Computed values

PET-OMat-S (machine-learned potential) predicts that gamma-Si3N4 has a volume of 8 Å³ per atom. In experiments on Si3N4 (P63/m), the volume is 10.42 Å³/atom (diffraction).
PBEsol predicts that MnFePtPd (#47) (keeping the MnFePtNi lattice) has a net moment of 1.7 μB per atom.
PET-OMat-S (machine-learned potential) predicts that Ni3Al2 (#123) ((001) biaxial strain, ε = +2.25%) has a volume of 12 Å³ per atom.
PBEsol gives ZrPtNi2Si4 (#6) a lattice constant a of 5.015 Å, a lattice constant b of 3.553 Å, a lattice constant c of 6.297 Å, a density of 7.655 g/cm³, a mean distance to the nearest neighbour of 2.350 Å and a β of the conventional cell of 93.90 °.
HSE06@PBE predicts that an ultrathin sheet of Sn2SSe3 (remark: doubtful) has an ionization potential of 6.6 eV.
HSE03 gives an ultrathin sheet of VMoO5 (in-plane uniaxial ε = +1%, ⊥ shortest lattice translation) (remark: doubtful) a largest spin moment on one atom of 0.644 μB.
PBEsol predicts that eta2-AlCu has a density of states within about 0.2 eV of the Fermi level of 0.216 states/eV per atom.
PBE predicts that chalcopyrite ZnSnAs2 (pressurized to 3 GPa) has a volume of 25 Å³ per atom. Experimentally, ZnSnAs2 (I-42d) at ambient pressure has a volume of 25.04 Å³/atom (diffraction).
optB88-vdW predicts that Ta3W3N4 (#99) (uniaxially strained by +2.25% along [001], zero transverse strain) has a density of states within about 0.2 eV of the Fermi level of 0.284 states/eV per atom, an energy relative to the unstrained cell of 8.690 meV/atom and a uniaxial stress, positive in tension of 10.27 GPa.
optB88-vdW gives Ge3Si3N8 (#174) ((0001) biaxial strain, ε∥ = +1.5%, ε⊥ = 0) an energy relative to the unstrained cell of 8.013 meV/atom and a mean in-plane stress, positive in tension of 6.977 GPa.
PET-OMat-S (machine-learned potential) gives monoclinic HfO2 (#14) a volume of 12 Å³ per atom. As measured, it has a volume of 11.53 Å³/atom (diffraction).
SevenNet-0 (machine-learned potential) gives LuOCl (#129) a volume of 19 Å³ per atom.
SCAN predicts that TaRu3O8 (Cmmm) has a density of states within about 0.4 eV of the Fermi level of 0.568 states/eV per atom.
PBEsol predicts that Pb4SnSe5 (#139) ((001) biaxial strain, ε = -3%) has a lattice constant a of 4.164 Å, a lattice constant c of 30.52 Å, a density of 8.425 g/cm³, a mean distance to the nearest neighbour of 2.945 Å, a shortest distance from Pb to its first shell of neighbours of 2.945 Å and a longest distance from Pb to its first shell of neighbours of 3.102 Å.
GFN1-xTB (tight binding) gives In2GaAlN4 (#4) (+4.5% shear, axes [100] and [010]) an energy relative to the unstrained cell of 2.859 meV/atom and a shear stress of 1.375 GPa.
MACE-MPA-0 (machine-learned potential) gives Ca2AuN (#225) a lowest optical phonon at the zone centre (negative if imaginary) of -57.15 cm⁻¹.
PBE gives MnWO4 (#65) (spin-polarized, FM) a density of states within about 0.4 eV of the Fermi level of 0.348 states/eV per atom, a spin polarisation near the Fermi level of 29.52 % and a largest spin moment on one atom of 3.520 μB. Measurements on MnWO4 (P2/c) find an ordered moment of 4.6 μB (for Mn, at a low temperature, by neutron powder diffraction, on a polycrystal).
PBE gives fluorite-type SrCl2 (Fm-3m) a lattice constant a of 7.039 Å, a density of 3.018 g/cm³ and a mean distance to the nearest neighbour of 3.048 Å. Experiment gives SrCl2 (Fm-3m) a = 6.994 Å (cubic) and a density of 3.052 g/cm³ (fluorite, 300 K, X-ray density).
PBEsol predicts that alpha-Zr (#194) has a volume of 22 Å³ per atom. When it is measured, the volume is 23.28 Å³/atom (diffraction).
PBE gives Li2PdIn (#216) a volume of 16 Å³ per atom.
PBE0 predicts that FePdAs2Se2 (#4) (pressurized to 5 GPa) has a calculated smallest direct gap of 2.035 eV.
BLYP gives rock salt ScS (#225) ((110) biaxial strain, ε = -1.5%) a lowest optical phonon at the zone centre (negative if imaginary) of 267.7 cm⁻¹.
PBE predicts that 1T-PtSe2 (#164) has a density of states within about 0.2 eV of the Fermi level of 0.239 states/eV per atom and a mean Fermi velocity of 4.577 10⁵ m/s.
PBEsol predicts that NaSi2N3 (#36) (uniaxially strained by -2.4% along [010], zero transverse strain) has an energy relative to the unstrained cell of 6.717 meV/atom and a uniaxial stress, positive in tension of -8.389 GPa.
PET-MAD-S 1.6 (machine-learned potential) gives SrPtIn2 (#63) (+3% shear, axes [001] and [100]) an energy relative to the unstrained cell of 3.674 meV/atom and a shear stress of 1.585 GPa.
PBEsol predicts that CdIn2HfO6 (#187) has an energy of formation of -1.9 eV per atom.
revTPSS predicts that InAlSb2 (P-4m2) (-1% biaxial strain in the (110) plane) has a hole mass (harmonic mean over directions) of 0.109 m_e, an energy relative to the unstrained cell of 1.512 meV/atom and a mean in-plane stress, positive in tension of -0.695 GPa.
PBE predicts that NaLiTaNbO6 (#5) has a calculated smallest direct gap of 3.938 eV.
MACE-MPA-0 (machine-learned potential) predicts that Pb2SnTiO6 (#107) has an energy of formation of -2.0 eV per atom.
PBEsol predicts that LiAlO2 (#33) (keeping the LiGaO2 lattice) has a calculated smallest direct gap of 4.746 eV.
r2SCAN predicts that NiFe (#221) (remark: doubtful: it includes the strain energy of another functional's geometry) has an energy of formation of 0.0 eV per atom.
EAM (force field) predicts that L10 PtPd ((001) biaxial strain, ε = -1.5%) (remark: without LO-TO splitting) has a top optical phonon of 196 cm⁻¹.